Calculated properties

At the DFT-LDA level, CuGeO2 (P4/nmm) shows a density of states within about 0.2 eV of the Fermi energy of 0.272 states/eV per atom. At the DFT (PBE) level, Mo2ReS6 (P3m1) shows a density of states within about 0.2 eV of the Fermi energy of 0.386 states/eV per atom, a spin polarization near the Fermi level of 19.58 % and a largest local spin magnetic moment μ_spin of 0.379 Bohr magnetons. At the SCAN level, PtNiGeSi (Pmn2_1) shows a density of states within about 0.2 eV of the Fermi energy of 0.300 states/eV per atom. At the rSCAN level, Zn2BiBr (R-3m) shows a density of states within about 0.2 eV of the Fermi energy of 0.275 states/eV per atom and a Fermi velocity averaged over the Fermi surface of 8.475 10⁵ m/s. At the DFT (PBEsol) level, MnAgGe (I4/mmm) shows a density of states within about 0.2 eV of the Fermi energy of 0.424 states/eV per atom, a spin polarization near the Fermi level of -2.24 % and a largest local spin magnetic moment μ_spin of 3.213 Bohr magnetons. According to r2SCAN meta-GGA, Cs2SnSiO4 (P-3m1) has a density of states within about 0.2 eV of the Fermi energy of 0.334 states/eV per atom. At the GFN1-xTB (tight binding) level, GeSi3C3Sn (P3m1) (under biaxial strain of +1.5% in the (10-10) plane) shows a density of states within about 0.2 eV of the Fermi energy of 0.133 states/eV per atom, an E_strain of 5.744 meV per atom and a mean in-plane stress (negative in compression) of 4.358 GPa. According to DFT-LDA, fcc nickel has a density of states within about 0.2 eV of the Fermi energy of 1.591 states/eV per atom, a Fermi velocity averaged over the Fermi surface of 2.985 10⁵ m/s, a spin polarization near the Fermi level of -79.55 % and a largest local spin magnetic moment μ_spin of 0.633 Bohr magnetons. In the lab, Ni (Fm-3m) shows an ordered moment of 0.6 μB (for Ni, reduced to saturation at 0 K).